When a (110)-oriented film of barium telluride (BaTe) (~10 Å thick, outermost Ba replaced by Pb) is calculated with HSE06@PBE, the calculated min. direct gap is 1.308 eV. When MoSeTe (R3m) is calculated with DFT (r2SCAN), the calculated min. direct gap is 1.438 eV. When a two-dimensional crystal of Sn₃ZnO₄ (Pmm2) (N = 2 layers) is calculated with HSEsol, the calculated min. direct gap is 2.254 eV. We ran DFT (PBE) on the (001) face of rubidium fluorosulfite (RbSO₂F) (P2₁/m) (slab thickness = 13.6 Å) and found that its calculated min. direct gap is 4.096 eV. We ran DFT-LDA on the t-hafnium dioxide (100) surface (slab thickness = 14.1 Å) and found that its calculated min. direct gap is 3.756 eV. As measured, bulk HfO2 (phase not stated) has a smallest direct gap of 5.9 eV. When the tetragonal lanthanum oxychloride (100) surface (slab thickness = 6.2 Å) is calculated with PBE+D3(BJ), the calculated min. direct gap is 4.090 eV. When a sheet of Sn3SiS8 (C2/m) (1 layer) is calculated with PBE+D3(BJ), the calculated min. direct gap is 1.253 eV. When the (11-20) surface of B2NP (R3m) (7.3 Å film) is calculated with hybrid DFT (HSE06), the calculated min. direct gap is 1.815 eV. We ran GLLB-SC on a two-dimensional crystal of WMoS₂Se₂ (Cm) (thickness 1 layer) and found that its calculated min. direct gap is 2.349 eV. As measured, WMoS2Se2 (alloy, P63/mmc) has an optical gap of 1.74 eV (nanostructure, UV-Vis absorbance). We ran PBEsol0 on YSc₂In₂N₅ (Imm2) and found that its calculated min. direct gap is 2.695 eV. When the (11-20) surface of CdHgSeTe (R3m) (6.7 Å film) is calculated with hybrid DFT (HSE06), the calculated min. direct gap is 1.682 eV. We ran HSE06+D3(BJ) on the (11-20) surface of Na6SbBi (P-6m2) (13.6 Å film) and found that its calculated min. direct gap is 0.448 eV. When a two-dimensional crystal of germanium carbide (GeC) (P6̄m2) (N = 2 layers) is calculated with rev-vdW-DF2, the calculated min. direct gap is 1.596 eV. When the alpha-quartz silicon dioxide (0001) surface (slab thickness = 9.1 Å) is calculated with HSE06@PBE, the calculated min. direct gap is 5.681 eV. Measurements on bulk SiO2 (P42/mnm) find an optical gap of 8.75 eV (single crystal, 290 K, optical absorption threshold). When the (10-10) surface of cinnabar HgTe (P3121) (10.9 Å film) is calculated with DFT (PBE), the calculated min. direct gap is 0.906 eV. Experimentally, bulk HgTe (F-43m) has a band gap of 0.0 eV (300 K). We ran DFT (PBEsol) on the (010) surface of Ta2O5 (Pmmn) (6.5 Å film) and found that its calculated min. direct gap is 2.897 eV. In the lab, bulk Ta2O5 (Amm2) shows a band gap of 4.0 eV (powder, diffuse reflectance).